Computed values

revPBE predicts that Co substituting for Fe in Fe2Pt3PdNi2 (space group Cmmm) (25% Co) has a density of states within about 0.4 eV of the Fermi energy of 1.023 states/eV per atom, a spin polarization around the Fermi energy of -58.06 %, a total spin magnetic moment of the cell of 17.96 Bohr magnetons and a largest local spin magnetic moment μ_spin of 3.281 Bohr magnetons.
PW91 gives a (100) slab of ordered In0.8Ga0.2Sb (space group Imm2, orthorhombic) (6.8 Å thin film) an ionization potential (IP) of 4.5 eV.
GGA-PBEsol predicts that Ba4O12PbSnZr2 (space group I4/mmm, tetragonal) has a ρ of 7.013 g/cc, a mean nearest-neighbour (NN) spacing of 2.255 Å, a lattice constant a of 5.952 Å, a unit cell dimension c of 16.71 Å, a mean bond length at the Sn site for 6-fold coordination of 2.061 Å and a mean bond length at the Pb site for 6-fold coordination of 2.147 Å.
HSE06 predicts that neutral V_Si in ordered Sn0.5Si0.5O2 (space group Cmmm, orthorhombic) (periodic cell with 24 atoms) has a theoretical largest gap near EF of 2.887 eV, a theoretical HOMO-LUMO energy gap ΔEHL of 0.000 eV, a total spin magnetic moment of the cell of 3.999 Bohr magnetons and a largest local spin magnetic moment μ_spin of 0.550 Bohr magnetons.
GGA-PBE predicts that a (001) slab of rutile-type CrO2 (5.8 Å thin film) has a magnetization M of 0.7 Bohr magnetons per atom.
GGA-PBE predicts that a (010) slab of ordered NiGe0.5Si0.5 (space group P21/m, monoclinic) (5.1 Å thin film) has a density of states within about 0.2 eV of the Fermi energy of 0.543 states/eV per atom.
PET-OMAD-S (machine-learned potential) gives neutral Ga_Sb in ordered In0.25Ga0.75Sb (space group P-43m, cubic) (vs. pure elements, 32 atoms/cell) an E_form of 1.2 eV.
GGA-PBE predicts that AlAs4BGa2 (space group Pm, monoclinic) has a hole effective mass (harmonic mean over directions) of 0.123 m_e, a Hill-averaged shear modulus GH of 48.25 GPa, a VRH Young's modulus of 118.8 GPa, an ω_max(Γ) of the simulation cell of 569.1 cm⁻¹ and an excess enthalpy over a mechanical mixture of Pmn21 GaAlAs2 and Pmn21 GaBAs2 of 41.75 meV/atom.
GGA-PBEsol predicts that Al substituting for Fe in TiFeH2 (space group Cmmm) (25% Al) (remark: doubtful) has a change in average atomic volume of 5.583 %.
revPBE gives neutral V_N in cubic NZr (supercell of 32 atoms, under nitrogen-rich conditions) (remark: doubtful: it includes the strain energy of another functional's geometry) an E_form of 3.3 eV.
GGA-PBEsol gives the (10-10) surface of hcp Al (space group P63/mmc) (9.8 Å film) a mean nearest-neighbour (NN) spacing of 2.808 Å, a film thickness (nucleus to nucleus) of 8.017 Å and a shortest interatomic distance of 2.801 Å.
PBE+D3(BJ) gives a nanosheet of C2SbV (space group R3m, rhombohedral) (2L) a cleavage energy Ecl of 0.5 J m⁻².
GGA-PBE gives the (010) surface of BaSeO3 (space group P21/m) (11.3 Å film) (remark: doubtful: it includes the strain energy of another functional's geometry) a specific surface energy of 0.4 J m⁻².
vdW-DF predicts that NbW2MoS8 (space group P-6m2) (remark: doubtful) has a density of states within about 0.4 eV of the Fermi energy of 0.189 states/eV per atom.
GGA-PBEsol predicts that a (110) film of NaI (about 11 Å thick, with Li for the outermost Na) has an electron affinity (EA) of 2.8 eV.
GGA-PBE predicts that BCrTi (space group P-62m, hexagonal) has a lattice constant a of 6.061 Å and a unit cell dimension c of 3.124 Å.
revTPSS gives neutral V_In (site 3 of 4) in ordered InP0.25As0.75 (space group R3m, rhombohedral) (vs. pure elements, 32 atoms/cell) (remark: doubtful: it includes the strain energy of another functional's geometry) an E_form of 3.6 eV.
HSEsol predicts that Li2CdGeS4 (space group Pmn21) has a theoretical bandgap of 3.4 eV. As measured, Li2CdGeS4 (Pmn21) has a band gap of 3.1 eV (powder, diffuse reflectance).
GGA-PBE gives a (100) slab of tetragonal O2Zr (9.1 Å thin film) an ionization potential (IP) of 5.1 eV.
LDA predicts that a (11-20) slab of BaSi2 (space group P6/mmm, hexagonal) (10.2 Å thin film) has a density of states within about 0.2 eV of the Fermi energy of 0.319 states/eV per atom.
GGA-PBE predicts that Ca substituting for In in a sheet of BiInSe3 (under -0.8% of biaxial strain in its plane, 1 in 7) has a largest local spin magnetic moment μ_spin of 0.051 Bohr magnetons.
WC gives a (10-10)-oriented film of AlAs (≈14 Å thick, As → Sb substitution at the outermost As sites) an ionization potential (IP) of 4.5 eV.
SevenNet-l3i5 (machine-learned potential) gives GaIn2O6Sc (space group R3, rhombohedral) a Hill-averaged shear modulus GH of 65.47 GPa, a VRH Young's modulus of 173.5 GPa, a C11 of 278.9 GPa, a C12 of 142.7 GPa, a C13 of 108.4 GPa and a C33 of 226.0 GPa.
GGA-PBE predicts that neutral V_Si (next to 1 Mo, 2 Nb, 9 Si and 2 Ti) in MoNb2Si8Ti (space group C222, orthorhombic) (vs. pure elements, 24 atoms/cell) (remark: doubtful: it includes the strain energy of another functional's geometry) has an E_form of 1.8 eV.